{"formula": "MgCdZn2S4", "sg": "I-4m2, #119", "xc": "r2SCAN", "computed min. direct gap [eV]": 1.487}
{"formula": "MgAl2O4 spinel", "sg": "Fd-3m", "case": "-1.5% biaxial strain in the (110) plane", "xc": "r2SCANh", "computed min. direct gap [eV]": 7.201}
{"formula": "delafossite ScCuO2", "sg": "R-3m, #166", "xc": "B1WC", "computed min. direct gap [eV]": 3.665, "observed": "optical gap 3.88 eV (3-layer polytype, powder, UV-vis absorption spectra)"}
{"formula": "Rb2AgBiBr6", "sg": "Fm-3m, #225", "xc": "PBEsol", "computed min. direct gap [eV]": 2.209}
{"formula": "HfPtS3Te", "sg": "P3m1, #156", "xc": "HSEsol", "computed min. direct gap [eV]": 1.542}
{"formula": "anti-La2O3-type Mg3N2", "case": "+3% (11-20) biaxial strain, out-of-plane dimension fixed", "xc": "BLYP", "computed min. direct gap [eV]": 1.349, "observed": "unstrained Mg3N2 (Ia-3): band gap 2.8 eV"}
{"formula": "LiBa2CuAs2", "sg": "P-6m2, #187", "case": "cell parameters taken from LiBa2CuP2", "xc": "evGW@r2SCAN", "computed min. direct gap [eV]": 0.912}
{"formula": "Cu2ZnSiS4", "sg": "Pmn21, #31", "case": "uniaxially strained by +1.5% along [001]", "xc": "PBEsol", "computed min. direct gap [eV]": 1.341, "observed": "unstrained Cu2ZnSiS4 (wurtz-stannite, Pmn21): smallest direct gap 3.32 eV (300 K)"}
{"formula": "MgCd2Hg2S5", "sg": "R3m", "xc": "HSE06", "computed min. direct gap [eV]": 1.424}
{"formula": "Sc2Te3", "sg": "Fddd", "case": "+3.6% shear strain between [100] and [001]", "xc": "SCAN0", "computed min. direct gap [eV]": 1.506}
{"formula": "C3H20Cl2N2O5Pt", "sg": "P-1, #2", "case": "at p = 1.5 GPa", "xc": "rev-vdW-DF2", "computed min. direct gap [eV]": 1.989}
{"formula": "half-Heusler YNiBi", "sg": "F-43m, #216", "case": "biaxial ε∥ = +2%, (001) plane", "xc": "optB88-vdW", "remark": "doubtful: the gap is so narrow that the bands may be crossed or inverted", "computed min. direct gap [eV]": 0.276}
{"formula": "SrMoS4", "sg": "I41/amd, #141", "xc": "HSE06", "computed min. direct gap [eV]": 1.883, "harmonic mean of the directional hole effective masses [mₑ]": 1.905}
{"formula": "C14H16As2S6", "sg": "P-1", "case": "at 4 GPa", "xc": "HSEsol", "computed min. direct gap [eV]": 1.187}
{"formula": "Cs2LuScSe4", "sg": "R-3m, #166", "xc": "HSE06", "computed min. direct gap [eV]": 3.142, "GH [GPa]": 24.40, "Hill-averaged Young's modulus [GPa]": 60.69, "single-crystal elastic constant C11 [GPa]": 72.69, "single-crystal elastic constant C12 [GPa]": 20.78, "single-crystal elastic constant C13 [GPa]": 21.69}
{"formula": "MoF6", "sg": "Pnma, #62", "case": "uniaxially strained by -0.75% along [001]", "xc": "M05-2X", "computed min. direct gap [eV]": 9.647}